compound & symmetry & case & method & remark & result & experiment \\
\hline
Na$_3$LiCl$_3$I & R3m & under biaxial strain of +2% in the (0001) plane, other dimensions fixed & PBEsol & - & hole effective mass m$_h$* harmonically averaged over directions 0.685 m_0; strain energy 2.925 meV per atom; direction-averaged in-plane stress σ$_{ip}$ (positive for tension) 1.049 GPa & - \\
TaZrC2 & P4/mmm & on the lattice of TaNbC2 & PBE & - & mean distance to the closest neighbouring atom 2.237 angstrom; average nearest-neighbor distance at the 6-coordinate Zr site 2.239 angstrom & - \\
TiN (titanium nitride) & P6$_3$/mmc & with the lattice vectors of ZrN & PBE & - & electronic DOS in a window of about ±0.2 eV centered on the Fermi energy 0.486 states/eV per atom & - \\
ZrSnSe$_4$ & P$\bar{3}$m1 & with the lattice vectors of ZrSnS$_4$ & r2SCAN+D3(BJ) & - & mean distance to the closest neighbouring atom 2.653 angstrom; average nearest-neighbor distance at the 3-coordinate Se site 2.653 angstrom & - \\
WSTe & - & free-standing 2D crystal & PBEsol & doubtful & E$_{vac}$ − E$_{VBM}$ 5.76 eV & - \\
CdTe (cadmium telluride) & - & - & r2SCAN+D4 & - & theoretical lowest direct band-gap energy E$_{dir}$ 1.207 eV & band gap 1.47 eV (zinc blende, 298 K) \\
SnGe & F-43m & - & GFN1-xTB (tight binding) & without LO-TO splitting & top zone-centre optical mode 228 cm-1 & - \\
Sr$_2$TiRuO$_6$ & P4/mmm & - & r2SCAN & - & net magnetic moment μ 0.20 μ_B/atom & - \\
ScAlN$_2$ & C2/m & (010)-plane biaxial strain: +1.6% & PBE & - & longest N–neighbour distance in the first coordination sphere 2.317 angstrom; strain along the (010) plane normal -0.594 % & - \\
hcp molybdenum & - & - & MACE-MPA-0 (machine-learned potential) & - & energy relative to fcc 10.49 meV per atom & - \\
TiWS2Se2 & - & sheet & LDA & doubtful & work function φ 6.06 eV & - \\
MgZnO2 & P3m1 & - & GW (G₀W₀@PBE) & - & theoretical bandgap energy 3.41 eV & Mg0.5Zn0.5O (alloy): band gap 4.5 eV (film, metastable solid solution) \\
MgZn$_2$O$_3$ & P$\bar{3}$m1 & under biaxial strain of +4.5% in the (0001) plane, other dimensions fixed & PBEsol & - & mean distance to the closest neighbouring atom 2.184 angstrom; min. Zn–1NN distance 2.194 angstrom; longest Zn–neighbour distance in the first coordination sphere 2.204 angstrom & - \\
Ge$_2$Ga$_2$O$_5$ & P$\bar{3}$m1 & - & LDA & - & conduction-band effective mass 0.97 m_0 & - \\
MgCdZn$_6$O$_8$ & Cm & (001)-plane biaxial strain: +0.5% & PBEsol & - & a 10.59 angstrom; b lattice parameter 6.587 angstrom; lattice parameter c 7.730 angstrom; ρ 5.535 g/cm³; mean distance to the closest neighbouring atom 1.980 angstrom; min. Cd–1NN distance 2.144 angstrom & - \\
Li$_2$AuSb & F$\bar{4}$3m & - & PBEsol & - & electronic DOS in a window of about ±0.2 eV centered on the Fermi energy 0.079 states/eV per atom & - \\
rocksalt sodium fluoride & Fm$\bar{3}$m & - & SevenNet-l3i5 (machine-learned potential) & - & formation enthalpy -2.76 eV atom⁻¹ & formation enthalpy -571 kJ/mol (298 K) \\
InGa3Se2S2 & P3m1 & - & LDA+SOC & - & hole effective mass m$_h$* harmonically averaged over directions 0.226 m_0 & - \\
InAl$_3$P$_2$As$_2$ & R3m & (0001)-plane biaxial strain: -1.5% & PBEsol & - & theoretical bandgap energy 1.13 eV & - \\
cubic strontium titanate & - & - & PBE+D2 & - & volume per atom 12.0 Å³ per atom & volume 11.91 Å³/atom (diffraction) \\
Ge$_2$HfN$_4$ & Cc & (100)-plane biaxial strain: +1.5% & B3LYP & - & theoretical lowest direct band-gap energy E$_{dir}$ 3.085 eV & - \\
W$_2$Se$_3$Te & Cm & - & rVV10 & doubtful & conduction-band effective mass 0.51 m_0 & - \\
RuCo$_5$ & P2/m & under uniaxial strain of -0.5% in the [010] direction & PBE & - & electronic DOS in a window of about ±0.2 eV centered on the Fermi energy 1.403 states/eV per atom; DOS spin polarization near E$_F$ -44.60 %; highest spin moment of any atom 1.732 μB; strain energy 0.255 meV per atom; uniaxial stress (+ tensile, − compressive) -1.411 GPa & - \\
Cs$_3$BrI$_2$ & P4/mmm & under biaxial strain of +1.5% in the (001) plane, other dimensions fixed & LDA & - & conduction-band effective mass 0.28 m_0 & - \\